DFT results

When ordered Hf0.5Ti0.5C in P4/mmm, No. 123 is calculated with DFT-r2SCAN, the density of states within about 0.2 eV of the Fermi level is 0.126 states/eV per atom.
We ran DFT-PBE on Cu2FeGeS4 in I-42m, No. 121 (uniaxial strain ∥ [001]: +0.8%) (remark: not the ground state) and found that its density of states within about 0.2 eV of the Fermi level is 0.242 states/eV per atom, its spin polarisation near the Fermi level is -53.25 %, its largest spin moment on one atom is 2.994 μB, its energy relative to the unstrained cell is 0.229 meV/atom and its uniaxial stress, positive in tension is 0.466 GPa. Experimentally, unstrained Cu2FeGeS4 (I-42m) has an ordered moment of 3.5 μB (for Fe, 4.2 K, powder neutron diffraction).
We ran DFT (LDA) on Ni2PdPtSi4 in Pm, No. 6 and found that its lattice constant a is 5.284 Å, its lattice constant b is 3.423 Å, its lattice constant c is 5.779 Å, its density is 8.439 g/cm³, its mean distance to the nearest neighbour is 2.309 Å and its β of the conventional cell is 90.40 °.
When ordered AlAs0.75Sb0.25 in R3m, No. 160 is calculated with GFN1-xTB (tight binding) (remark: without LO-TO splitting), the highest zone-center phonon frequency is 404 cm⁻¹.
When Ca2FeP2O8 in C2/m is calculated with PBE+U, the volume is 13.6 Å³ per atom.
When CdHgS3Zn in P3m1, No. 156 is calculated with DFT-PBE, the mean electron effective mass is 0.07 electron masses.
We ran PET-OMat-S (machine-learned potential) on AuH3Sr in Pm-3m, No. 221 and found that its bulk modulus is 73 GPa.
When BiCr2O6Y in R3, No. 146 (biaxial ε∥ = +2.4%, (0001) plane) is calculated with MACE-MPA-0 (machine-learned potential), the volume is 13.2 Å³ per atom.
We ran SCAN on Al2LuO6Y in P-3m1, No. 164 and found that its hole mass (harmonic mean over directions) is 1.271 m_e.
We ran PET-OMAD-S (machine-learned potential) on Sr2NbTiO6 in P4/mmm (+1.5% biaxial strain in the (001) plane) and found that its energy relative to the unstrained cell is 6.635 meV/atom and its mean in-plane stress, positive in tension is 5.491 GPa.
We ran DFT-PBEsol on GaIn5N6 in P3m1, No. 156 and found that its lattice constant a is 3.477 Å, its lattice constant c is 16.95 Å, its density is 6.807 g/cm³ and its mean distance to the nearest neighbour is 2.099 Å.
When AsLi2PS6 in Cm, No. 8 (biaxial ε∥ = +2%, (100) plane) is calculated with DFT-r2SCAN, the volume is 22.2 Å³ per atom.
When In4NP3 in R3m, No. 160 is calculated with DFT-PBE, the bulk modulus is 66 GPa.
We ran DFT-PBEsol on CoRu7 in Cmmm, No. 65 (in the Fe7Co lattice) and found that its density of states within about 0.2 eV of the Fermi level is 1.274 states/eV per atom, its spin polarisation near the Fermi level is -12.75 % and its largest spin moment on one atom is 0.583 μB.
When ordered W0.75Mo0.25SSe in Cm, No. 8 ([001], [010] shear strain component = +4.5%) is calculated with PBE+D3(BJ), the calculated smallest direct gap is 1.282 eV.
We ran PET-OMat-S (machine-learned potential) on W2MoO9 in P-3m1 (-1.2% biaxial strain in the (11-20) plane) and found that its energy relative to the unstrained cell is 5.421 meV/atom and its mean in-plane stress, positive in tension is -5.247 GPa.
We ran DFT-PBE on C2InV in R3m, No. 160 (remark: without LO-TO splitting) and found that its highest zone-center phonon frequency is 802 cm⁻¹.
We ran PBE+D3(BJ) on beta-gallium(II) sulfide in P63/mmc, No. 194 (biaxial ε∥ = -1.6%, (0001) plane) and found that its calculated smallest direct gap is 2.025 eV. In experiments on unstrained GaS (P63/mmc), the smallest direct gap is 2.83 eV (single crystal, 298 K, peak position, possibly excitonic, reflection peak).
When Ta2WN3 in P-6 (-1.5% uniaxial strain along [0001]) is calculated with DFT-PBE, the calculated band gap is 0.00 eV.
We ran DFT (LDA) on ordered Si0.5Ge0.25Sn0.25 in Pmma, No. 51 (uniaxial strain ∥ [100]: -0.8%) and found that its volume is 23.3 Å³ per atom.
We ran DFT-PBEsol on CoRh4Al5 in P4/m and found that its density is 7.869 g/cm³, its mean distance to the nearest neighbour is 2.523 Å, its lattice constant a is 6.579 Å, its lattice constant c is 2.952 Å and its mean distance from the Co site to its 8 nearest neighbours is 2.493 Å.
We ran DFT-PBE on Ba2LiO6Os in Fm-3m, No. 225 (biaxial ε∥ = +0.75%, (111) plane) and found that its volume is 13.9 Å³ per atom. Measurements on unstrained Ba2LiO6Os (Fm-3m) find a volume of 13.31 Å³/atom (diffraction).
We ran PET-MAD-S 1.6 (machine-learned potential) on tetragonal zirconium dioxide (uniaxial strain ∥ [001]: +0.5%) and found that its volume is 11.3 Å³ per atom. Experimentally, unstrained ZrO2 (P42/nmc) has a volume of 11.16 Å³/atom (diffraction).
We ran DFT-PBEsol on RuNiSi4 in R-3m (at 2.5 GPa) and found that its density of states within about 0.2 eV of the Fermi level is 0.345 states/eV per atom.
We ran BLYP on MgMn2Se3 in Cmcm, No. 63 and found that its net magnetic moment is 0.00 μB per atom.
When CdHgTe2 in P3m1 (-2% uniaxial strain along [11-20]) is calculated with DFT-r2SCAN, the energy relative to the unstrained cell is 1.822 meV/atom and the uniaxial stress, positive in tension is -0.798 GPa.
We ran DFT-PBE on Ge2Sn in Pnnm, No. 58 and found that its density is 6.029 g/cm³, its mean distance to the nearest neighbour is 2.644 Å, its lattice constant a is 6.337 Å, its lattice constant b is 7.304 Å, its lattice constant c is 3.142 Å and its mean distance from the Sn site to its 6 nearest neighbours is 2.915 Å.
When ordered Zr0.75Hf0.25O2 in P4/mmm, No. 123 (at a pressure of 4.5 GPa) is calculated with r2SCAN+SOC, the mean electron effective mass is 0.89 electron masses.
We ran DFT-PBEsol on I2KN2Sc in P4/mbm, No. 127 and found that its volume is 29.7 Å³ per atom.
We ran HSE06@PBE on 2H-tungsten diselenide in P63/mmc, No. 194 (at a pressure of 1.5 GPa) and found that its calculated band gap is 1.16 eV. Measurements on WSe2 (2H, P63/mmc) at ambient pressure find a band gap of 1.2 eV (bulk, indirect).
When a sheet of AlBP2 is calculated with DFT-PBEsol, the mean in-plane Young's modulus of the sheet is 82.25 N/m.
When CN2Nb2Ta in Imm2, No. 44 (biaxial ε∥ = +2%, (010) plane) is calculated with DFT-PBE, the volume is 11.4 Å³ per atom.